Computed values

Formula; Symmetry; Case; Method; Remark; Result; experimental value
Co3Au; Pm-3m; -; EAM (force field); -; wavenumber of the lowest-lying optical phonon at the Brillouin zone centre (negative if imaginary) 137.1 1/cm; -
SnSe2; -; free-standing 2D crystal; HSE03; -; theoretical band gap E_g 1.3 eV; -
In3Ga5Se6S2; P3m1; -; rev-vdW-DF2; -; enthalpy of formation -0.5 eV atom⁻¹; -
GaAlN2; P3m1; biaxial ε_∥ = +2%, (0001) plane; PBE+D3(BJ); -; theoretical min. direct gap 2.439 eV; -
TiW2VSi4; Pmm2; -; MS2; -; mean density of states in a window of roughly ±0.2 eV centred on E_F 0.545 states/eV per atom; -
Pd2Ge; P63/mmc; -; DFT-PBE; -; "density ρ 10.31 g/cm3; average distance from each atom to its closest neighbor 2.611 Å; lattice constant a 4.317 Å; length of lattice vector c 5.697 Å; mean first-shell distance ⟨R⟩ for the Pd site 2.822 Å"; Pd2Ge (Fe2P type, P-62m): density 10.69 g/cm³ (X-ray density)
Ti3PtSi4; Pm; -; DFT-r2SCAN; -; theoretical band gap E_g 0.0 eV; -
GeZrO4; P4/nbm; -; WC; doubtful; orientationally averaged effective hole mass (harmonic average) 3.056 m₀; -
TiMo3N2; Imm2; shear strain of +2.25% between the [010] and [100] directions; DFT-PBEsol; -; "mean density of states in a window of roughly ±0.2 eV centred on E_F 0.386 states/eV per atom; total energy per atom referenced to zero strain 3.094 meV/atom; τ 3.784 GPa"; -
InAlN2; P3m1; -1.5% uniaxial strain along [0001]; DFT-PBEsol; doubtful; static dielectric constant κ 11; -
WReTe4; P-6m2; -; rev-vdW-DF2; -; atomic volume 26 Å3/atom; -
BaSrTi2O6; P4mm; -; r2SCAN0; -; theoretical band gap E_g 4.3 eV; Ba0.5Sr0.5TiO3 (alloy, Pm-3m): optical gap 3.96 eV (film)
phenacite-type Ge3N4; -; relaxed from P63; DFT-PBEsol; -; relative total energy (P63/m phase taken as zero) 0.00 meV/atom; -
HfTiCl8; P2; -; PBE+D3(BJ); doubtful; average electron effective mass 4.91 m₀; -
Al3B5N8; C2; biaxial ε_∥ = -1.5%, (100) plane; rev-vdW-DF2; -; "lattice constant a 11.33 Å; cell parameter along the b axis 4.592 Å; length of lattice vector c 5.391 Å; density ρ 2.965 g/cm3; average distance from each atom to its closest neighbor 1.525 Å; minimum first-shell distance around B 1.440 Å"; -
Nb3SnSe2S6; -; free-standing 2D crystal, +1.5% in-plane biaxial strain; DFT-PBEsol; -; "total energy per atom referenced to zero strain 3.142 meV/atom; average in-plane stress σ_2D (+ tensile, − compressive) 1.096 N/m"; -
YLuTa2O8; C2; -; DFT-PBE; doubtful; average electron effective mass 1.47 m₀; -
TaNbP2; Pc; -2% biaxial strain in the (001) plane; PET-OMat-S+D3(BJ) (machine-learned potential); without LO-TO splitting; highest phonon wavenumber at q = 0 (without LO–TO splitting) 436 1/cm; -
cubic LaFeO3; Pm-3m; at 2 GPa; WC; -; "mean density of states in a window of roughly ±0.2 eV centred on E_F 0.491 states/eV per atom; spin polarisation in the vicinity of the Fermi level -61.06 %; maximum local spin moment 2.440 μB"; LaFeO3 (Pnma) at ambient pressure: ordered moment 4 μB (for Fe, 290 K, neutron powder diffraction)
Sn2SiGe3; P3m1; -; DFT-PBEsol; -; atomic volume 26 Å3/atom; -
HfTi3O8; C222; -1% biaxial strain in the (001) plane; DFT-PBEsol; -; average electron effective mass 0.64 m₀; -
Y2TaNbO8; P2; +3% [010] uniaxial strain; DFT-PBE; -; atomic volume 13 Å3/atom; -
dyscrasite (Ag3Sb); Pmm2; +0.8% [100] uniaxial strain; DFT (LDA); -; "mean density of states in a window of roughly ±0.2 eV centred on E_F 0.265 states/eV per atom; average electron speed at the Fermi level 9.479 10⁵ m/s; total energy per atom referenced to zero strain 0.364 meV/atom; σ_uniaxial (tensile > 0) 0.603 GPa"; -
MoRh; R-3m; biaxial ε_∥ = +2%, (0001) plane; WC; -; "mean density of states in a window of roughly ±0.2 eV centred on E_F 0.917 states/eV per atom; average electron speed at the Fermi level 5.884 10⁵ m/s"; -
SnGeO2; Cmc21; under 4.5 GPa pressure; rev-vdW-DF2; -; "lattice constant a 4.571 Å; cell parameter along the b axis 4.792 Å; length of lattice vector c 10.79 Å; density ρ 6.276 g/cm3; average distance from each atom to its closest neighbor 1.989 Å; minimum first-shell distance around Sn 2.164 Å"; -
Ti5TaAl2C4; P3m1; biaxial ε_∥ = +1.2%, (0001) plane; PET-OMat-S (machine-learned potential); -; atomic volume 13 Å3/atom; -
Zn2SnGeO6; R3; +2% biaxial strain in the (0001) plane; SevenNet-0 (machine-learned potential); -; atomic volume 11 Å3/atom; -
Ni2AsSb; P-6m2; under 4 GPa pressure; DFT-PBE; -; volume change -3.034 %; -
NaHgP; P63mc; -; PET-MAD-S 1.6 (machine-learned potential); -; wavenumber of the lowest-lying optical phonon at the Brillouin zone centre (negative if imaginary) 20.92 1/cm; -
CdSnSiGeO7; P1; +2.4% [010] uniaxial strain; DFT-r2SCAN; -; atomic volume 13 Å3/atom; -
PtNi3Ti2Si2; Pm; +1.2% [001] uniaxial strain; rSCAN; -; mean density of states in a window of roughly ±0.2 eV centred on E_F 0.435 states/eV per atom; -
alpha-BiB3O6; C2; -; DFT-PBEsol; -; enthalpy of formation -2.2 eV atom⁻¹; -